Computed values

Within LDA, rock-salt calcium telluride in Fm-3m is found to have a volume of 30.0 Å3/atom. When it is measured, the volume is 31.93 Å³/atom (diffraction).